Calculated properties

rutile SnO2 [P42/mnm], (110) surface, 13.5 Å film; LDA; ionization energy 7.84 eV; vs measured: SnO2 (rutile, P42/mnm): ionisation energy 8.5 eV
Zn₄SSe₂Te [P3m1, No. 156], (112̄0) facet, 4.0 Å slab; PBEsol; ionization energy 5.94 eV
chalcopyrite silver indium selenide, (110) facet, 4.3 Å slab; rev-vdW-DF2; ionization energy 6.03 eV
wurtzite AlP [P63mc], (11-20) surface, 11.7 Å film; PBE+rVV10L; ionization energy 5.78 eV
Ge4Si [C2/m], (100) surface, 11.5 Å film, hydrogen-capped; PBEsol; ionization energy 4.55 eV
LiSbTe₂ [P4̄2₁m, No. 113], (100) facet, 14.6 Å slab; rev-vdW-DF2; ionization energy 5.06 eV
Ga₂SeS, atomically thin sheet; PBEsol (remark: doubtful); ionization energy 6.15 eV
wurtzite zinc telluride, (112̄0) facet, 10.9 Å slab; HSE06; ionization energy 5.83 eV; vs measured: ZnTe (F-43m): ionisation energy 5.79 eV
alumina [R3̄, No. 148], (112̄0) facet, 7.2 Å slab; HSE06@PBE; ionization energy 8.58 eV
Al₄PAs₂Sb, (112̄0) surface slab, with a thickness of about 8 Å, orientation given in the ordered crystal's own axes; PBE+D4; ionization energy 5.26 eV
Si2GeN4 [P21/m], (010) surface, 7.4 Å film; revPBE; ionization energy 5.46 eV
Al₂Si₂O₇ [C2/c, No. 15], (001) facet, 4.4 Å slab; optB88-vdW; ionization energy 6.53 eV
copper(I) iodide [P3m1, No. 156], atomically thin sheet, 2-layer-thick film; PBE+D3(BJ); ionization energy 4.67 eV; vs measured: CuI (F-43m): ionisation energy 6 eV (photoemission threshold)
zinc-blende mercury selenide, (110) facet, 20.0 Å slab; HSE06; ionization energy 5.81 eV; vs measured: HgSe (F-43m): ionisation energy 5.8 eV (photoelectric threshold)
Pb₄SnTe₅ [R3̄m, No. 166], (112̄0) facet, 9.1 Å slab; r2SCAN; ionization energy 4.80 eV
Zn4S3Se [Cm], (010) surface, 5.9 Å film; r²SCAN+rVV10; ionization energy 6.22 eV
tin disulfide [Fd3̄m, No. 227], (001) facet, 7.9 Å slab; PW91; ionization energy 6.05 eV; vs measured: SnS2 (2H polytype, hexagonal layered, P-3m1): ionisation energy 6.44 eV (single crystal, (001) face, 300 K, XPS valence band and secondary electron cut-off)
CdI2-type germanium diiodide [P3̄m1, No. 164], atomically thin sheet, 1L; rev-vdW-DF2; ionization energy 6.01 eV
Ga₂AlAsSb₂ [P3m1, No. 156], (112̄0) facet, 8.5 Å slab; HSE06; ionization energy 5.21 eV
AgCu₃O₂ [R3̄m, No. 166], (0001) facet, 9.4 Å slab; PBE; ionization energy 5.37 eV
InGa2Al3Te6, neutral Te vacancy (next to 3 Al) in a sheet, 36-atom cell; HSEsol (remark: doubtful); ionization energy 5.36 eV
BiSb₃Te₆, neutral point defect V_Te (site 1 of 6) in a sheet, supercell size: 20 atoms; PBE (remark: doubtful); ionization energy 4.72 eV
monoclinic GaAlO₃, (100) facet, 5.9 Å slab; PBEsol; ionization energy 6.94 eV
α-germanium selenide [Pnma, No. 62], atomically thin sheet, 3-layer-thick film; LDA; ionization energy 4.94 eV; vs measured: GeSe (orthorhombic layered, Pnma): ionisation energy 5.48 eV (XPS)